First-principles data

BaSrCa2Si2 [Pmn2_1]
functional: SevenNet-l3i5+D3(BJ) (machine-learned potential)
volume: 30.5 Å³ per atom

TiCoBi [F-43m]
functional: PBEsol
volume: 17.5 Å³ per atom

Nb2AuC [R-3m], (10-10) biaxial strain, ε = +0.5%
functional: PBEsol
volume: 14.8 Å³ per atom

BaPtSnSi2 [I4mm]
functional: SevenNet-0 (machine-learned potential)
volume: 23.3 Å³ per atom

HfTiAuCu [P4mm]
functional: LDA
volume: 15.9 Å³ per atom

Al6AsSb5 [Pmm2]
functional: PET-MAD-S 1.6 (machine-learned potential)
volume: 28.4 Å³ per atom

SnPtS3Se [Pm]
functional: r2SCAN+rVV10
volume: 21.8 Å³ per atom

Cd4SSe3 [Pmn2_1], at p = 3 GPa
functional: PBEsol
volume: 25.9 Å³ per atom

In3AlP3As [Amm2], (010) biaxial strain, ε = +2.4%
functional: r2SCAN
volume: 25.8 Å³ per atom

defect chalcopyrite MnGa2S4
functional: r2SCAN+rVV10
volume: 21.4 Å³ per atom
experiment: MnGa2S4 (C2/c): volume = 20.77 Å³/atom (diffraction)

hcp Rh, at p = 8 GPa
functional: PBEsol
volume: 13.2 Å³ per atom
experiment: Rh (Fm-3m) at ambient pressure: volume = 13.75 Å³/atom (diffraction)

WAlO4 [C2/m]
functional: GAM
volume: 10.2 Å³ per atom
experiment: volume = 9.78 Å³/atom (diffraction)

4H-SnS2
functional: r2SCAN+D3(BJ)
volume: 23.0 Å³ per atom

RuTe2 [Pa-3]
functional: PET-OMAD-S (machine-learned potential)
volume: 21.8 Å³ per atom
experiment: volume = 21.75 Å³/atom (diffraction)

TiNb2TaC4 [Pmm2]
functional: optB88-vdW
volume: 11.1 Å³ per atom

ε-Mn4N, at p = 6 GPa
functional: HSE03
volume: 13.0 Å³ per atom
experiment: Mn4N (Pm-3m) at ambient pressure: volume = 11.57 Å³/atom (diffraction)

rhombohedral Sb2Te3 [R-3m], +0.8% uniaxial strain along [1-100]
functional: LDA
volume: 31.4 Å³ per atom
experiment: unstrained Sb2Te3 (R-3m): volume = 31.24 Å³/atom (diffraction)

ZnTlF6 [P-1]
functional: r2SCAN+D3(BJ)
volume: 13.6 Å³ per atom

In3GaAlSb5 [Imm2]
functional: PBEsol
volume: 32.2 Å³ per atom

Hg3ZnSeTe3 [R3m]
functional: r2SCAN+D3(BJ)-ATM
volume: 31.8 Å³ per atom

Sr2Bi2O7 [Imma]
functional: CHGNet 0.3.0 (machine-learned potential)
volume: 15.8 Å³ per atom

VCuN [P4/nmm], at p = 12 GPa
functional: PBEsol
volume: 9.5 Å³ per atom

CsKAgSb [P2_1/m]
functional: vdW-DF-cx
volume: 36.7 Å³ per atom

BaCdH2O2At2 [Cm]
functional: PET-MAD-S 1.6+D3(BJ) (machine-learned potential)
volume: 24.8 Å³ per atom

In2AlP2As [I-4m2]
functional: r2SCAN
volume: 24.6 Å³ per atom

ZnY2F8 [C2/m]
functional: LDA
volume: 12.4 Å³ per atom

KNbSe3 [Amm2]
functional: LDA
volume: 25.4 Å³ per atom

LuInSe2 [R3m], (0001) biaxial strain, ε = +1%
functional: HSE06
volume: 28.3 Å³ per atom

Hf2AlSi2 [Immm], (010) biaxial strain, ε = -1.6%
functional: PBEsol
volume: 16.2 Å³ per atom

Ca2Zn2OSe2F2 [I4/mmm]
functional: PBEsol
volume: 15.7 Å³ per atom

Mo3W2Ru [P4/mmm]
functional: SevenNet-0 (machine-learned potential)
volume: 15.8 Å³ per atom

PdAl [R-3m]
functional: MS-B86bl
volume: 14.3 Å³ per atom